With SG4, we obtain for Hg2SiS4 (I-42m) a lowest optical phonon frequency at Γ (imaginary shown as negative) of 30.73 1/cm.

Calculations on ScYSe3 (P2_1/m, monoclinic) with SevenNet-l3i5 (machine-learned potential) yield a lowest optical phonon frequency at Γ (imaginary shown as negative) of 38.34 1/cm.

With PET-OMat-S (machine-learned potential), we obtain for RbTiSe2 (C2/c, monoclinic) a lowest optical phonon frequency at Γ (imaginary shown as negative) of 15.45 1/cm.

With SevenNet-0 (machine-learned potential), we obtain for La2NiAuGe4 (Amm2, orthorhombic) a lowest optical phonon frequency at Γ (imaginary shown as negative) of 42.82 1/cm.

Calculations on CoCuAl2 (Imm2, orthorhombic) with MACE-MPA-0 (machine-learned potential) yield a lowest optical phonon frequency at Γ (imaginary shown as negative) of 123.2 1/cm.

Calculations on Co2CuIn (P4/mmm) with MACE-MPA-0 (machine-learned potential) (remark: doubtful: it relaxed to a cell whose proportions differ from the given one's by over 8%) yield a lowest optical phonon frequency at Γ (imaginary shown as negative) of 30.19 1/cm.

Calculations on Ti2Ni3 (Cmcm, orthorhombic) with MACE-MPA-0 (machine-learned potential) yield a lowest optical phonon frequency at Γ (imaginary shown as negative) of 100.5 1/cm.

With MACE-MPA-0 (machine-learned potential), we obtain for NbWCo4 (F-43m) a lowest optical phonon frequency at Γ (imaginary shown as negative) of 55.58 1/cm.

Calculations on Y2SnGeO7 (Cm, monoclinic) with MACE-MPA-0 (machine-learned potential) yield a lowest optical phonon frequency at Γ (imaginary shown as negative) of 80.53 1/cm.

Experiment gives SrB2O4 (Pbcn) a refractive index of 1.66 (powder, at 589 nm, greatest principal value, grain immersion). Calculations on SrB2O4 (strontium metaborate) (Cccm, orthorhombic) with PBEsol yield a lowest optical phonon frequency at Γ (imaginary shown as negative) of 45.35 1/cm, a strong optical absorption onset E_onset at 10 μm⁻¹ of 8.063 eV, a reflectivity at 589 nm of 7.537 %, a n at 589 nm of 1.757, an imaginary refractive index (589 nm) of 0.000 and a n at 193 nm of 1.969.

With PET-OMat-S (machine-learned potential), we obtain for Cs2AgCoCl6 (P-3m1) a lowest optical phonon frequency at Γ (imaginary shown as negative) of 41.05 1/cm.

With PET-OMAD-S (machine-learned potential), we obtain for CdAl4Sb4Te (R3m, rhombohedral) a lowest optical phonon frequency at Γ (imaginary shown as negative) of 30.38 1/cm.

With MACE-MPA-0 (machine-learned potential), we obtain for Ti4Co (Ibam, orthorhombic) a lowest optical phonon frequency at Γ (imaginary shown as negative) of 35.94 1/cm.

Calculations on ZnSb2O6 (zinc antimonate) (P-31m, trigonal) with PBEsol yield a lowest optical phonon frequency at Γ (imaginary shown as negative) of 111.0 1/cm.

Calculations on Hf2OBr5 (I4/mmm, tetragonal) with SevenNet-l3i5 (machine-learned potential) yield a lowest optical phonon frequency at Γ (imaginary shown as negative) of -63.12 1/cm.

Calculations on Nb3TaMo4 (P4/mmm, tetragonal) with PBEsol yield a lowest optical phonon frequency at Γ (imaginary shown as negative) of 60.61 1/cm.

With PBEsol, we obtain for vacancy-ordered double perovskite cesium hexabromotellurate(IV) a lowest optical phonon frequency at Γ (imaginary shown as negative) of 28.59 1/cm, a mean electronic dielectric constant ε∞ of 4.225, an orientationally averaged refractive index in the long-wavelength limit of 2.055 and a birefringence n∥ − n⊥ relative to the optic axis of 0.000.

With PET-MAD-S 1.6 (machine-learned potential), we obtain for BeCd3Se2Te2 (Pmm2) a lowest optical phonon frequency at Γ (imaginary shown as negative) of 30.34 1/cm.

With rVV10, we obtain for CO2 (Cmce) (at 1 GPa) a lowest optical phonon frequency at Γ (imaginary shown as negative) of 66.33 1/cm.

Calculations on Cu2ZnTiSe4 (I-42m, tetragonal) with SevenNet-0 (machine-learned potential) yield a lowest optical phonon frequency at Γ (imaginary shown as negative) of 35.31 1/cm.

With PBEsol, we obtain for Nb4Mn4Ni4GaSi3 (P-43m, cubic) a lowest optical phonon frequency at Γ (imaginary shown as negative) of 70.30 1/cm.

Calculations on LiHfIrSn (F-43m) with BLYP yield a lowest optical phonon frequency at Γ (imaginary shown as negative) of 126.8 1/cm.

Calculations on HfAuAg (I4mm, tetragonal) with HSE06 yield a lowest optical phonon frequency at Γ (imaginary shown as negative) of 98.74 1/cm.

With PET-OMat-S (machine-learned potential), we obtain for Ag2GeSiTe4 (Fmm2, orthorhombic) a lowest optical phonon frequency at Γ (imaginary shown as negative) of 28.98 1/cm.

Calculations on Al4SnSb2Se (I-42m, tetragonal) with MACE-MPA-0 (machine-learned potential) yield a lowest optical phonon frequency at Γ (imaginary shown as negative) of 67.21 1/cm.

With MACE-MPA-0 (machine-learned potential), we obtain for Ti2Co3Ga (R-3m, rhombohedral) a lowest optical phonon frequency at Γ (imaginary shown as negative) of 58.26 1/cm.

With r²SCAN+D3(BJ), we obtain for C2H3N (P21/c) (at 1.5 GPa) a lowest optical phonon frequency at Γ (imaginary shown as negative) of 90.80 1/cm.

Calculations on Zr2NbRh2 (Immm, orthorhombic) with PET-OMat-S (machine-learned potential) yield a lowest optical phonon frequency at Γ (imaginary shown as negative) of 74.33 1/cm.

Calculations on LaRuZn4 (F-43m, cubic) with PET-OMAD-S (machine-learned potential) yield a lowest optical phonon frequency at Γ (imaginary shown as negative) of 59.67 1/cm.

Calculations on Ta2Mn3Au (P6_3/mmc, hexagonal) with MACE-MPA-0 (machine-learned potential) yield a lowest optical phonon frequency at Γ (imaginary shown as negative) of 46.72 1/cm.

With LDA, we obtain for CaMgGe (P-62m, hexagonal) a lowest optical phonon frequency at Γ (imaginary shown as negative) of 117.8 1/cm, a reflectivity at 589 nm of 61.44 %, a n at 589 nm of 4.067, an imaginary refractive index (589 nm) of 4.063, a n at 193 nm of 0.808 and an imaginary refractive index (193 nm) of 1.774.

Calculations on C8H4N2Se2 (P2_1/c, monoclinic) (at 0.5 GPa) with rVV10 yield a lowest optical phonon frequency at Γ (imaginary shown as negative) of 35.55 1/cm.